DFT results

Sn3AuBa2 (Fmmm) by DFT (r2SCAN) => unit-cell edge length a 9.619 Å, cell length b 10.17 Å, lattice parameter c 16.61 Å
ZrK2F6 (C2/c) by hybrid DFT (HSE06) => unit-cell edge length a 6.594 Å, cell length b 11.55 Å, lattice parameter c 7.000 Å [observed: a = 6.566, b = 11.444, c = 6.942 Å (295 K, synchrotron powder X-ray diffraction, on the paper's own axes)]
In4AsSb3 (P-1) by DFT (r2SCAN) => unit-cell edge length a 4.197 Å, cell length b 7.334 Å, lattice parameter c 7.405 Å
Co9GdSi2 (I41/amd), Fe-on-Co substitution (12-fold site), substitution level 1/18 by DFT (PBEsol) => unit-cell edge length a 9.550 Å, lattice parameter c 6.199 Å, avg. dopant–NN distance (12 neighbors) 2.567 Å, per-atom volume change ΔV/V_0 0.483 %